Calculations on TaCo5Al4 [P4/mmm] (at 3 GPa) with DFT-r2SCAN yield a density of states within about 0.2 eV of the Fermi level of 0.338 states/eV per atom. With DFT-HSE06, we obtain for In₆N₅As [P31m, No. 157] a theoretical band gap of 0.4 eV. With LAK, we obtain for MgPb₅SeTe₅ [P3m1, No. 156] a hole mass (harmonic mean over directions) of 0.150 m_e. Calculations on PdNiCo₂ [P4/nmm, No. 129] with DFT (LDA) yield a lowest optical phonon at the zone centre (negative if imaginary) of 80.68 cm⁻¹. With PET-OMat-S (machine-learned potential), we obtain for Ga₂CuRh₂MnTi₂ [P4̄m2, No. 115] a volume of 14 Å³ per atom. With PBEsol+DMFT, we obtain for MnPd5Sb [P4/mmm] a theoretical band gap of 0.0 eV. Calculations on Sr₂GeO₂S₂ [C2/m, No. 12] with MACE-MPA-0 (machine-learned potential) yield a bulk modulus of 63 GPa. In experiments on TiMgO3 (R-3), the band gap is 3.7 eV (geikielite). Calculations on ilmenite TiMgO₃ with B3PW91 yield a theoretical band gap of 5.6 eV. With DFT-PBEsol, we obtain for Mn₄WTi₅ [P4/mmm, No. 123] (at 4 GPa) a volume of 13 Å³ per atom. Calculations on CeN [Fm3̄m, No. 225] (+0.5% biaxial strain in the (111) plane) with DFT-r2SCAN yield a mean Fermi velocity of 2.278 10⁵ m/s, an energy relative to the unstrained cell of 0.514 meV/atom and a mean in-plane stress, positive in tension of 1.388 GPa. Calculations on SrMgO4 [C2] (+1.5% biaxial strain in the (100) plane) with TASK yield an onset of strong absorption (10 per μm) of 5.057 eV, a reflectance at 589 nm of 6.172 %, a refractive index at 589 nm of 1.661, an extinction coefficient at 589 nm of 0.000, a refractive index at 193 nm of 1.657 and an extinction coefficient at 193 nm of 0.118. When C3H12GaN (R3m) is measured, a = 9.297, c = 6.665 Å (150 K, diffraction). With rVV10, we obtain for C₃H₁₂GaN [R3m, No. 160] a lattice constant a of 9.068 Å, a lattice constant c of 6.569 Å, a density of 1.404 g/cm³ and a mean distance to the nearest neighbour of 1.234 Å. Calculations on ZnCu₂Sc₃ [P4/mmm, No. 123] with WC yield a volume of 17 Å³ per atom. With TM, we obtain for Ag8Al [C2/m] a volume of 17 Å³ per atom. Experiment gives unstrained Ga2S3 (Cc) a band gap of 3.2 eV. Calculations on monoclinic Ga₂S₃ [Cc, No. 9] (+3.38% shear strain between [001] and [010]) with DFT-PBEsol yield a theoretical smallest direct gap of 1.624 eV. Experiment gives GeO2 (phase not stated) a formation enthalpy of -138.7 kcal/mol, or -2.005 eV/atom (crystalline). Calculations on fluorite-type GeO₂ with RPA@r2SCAN yield a formation energy of -1.1 eV per atom.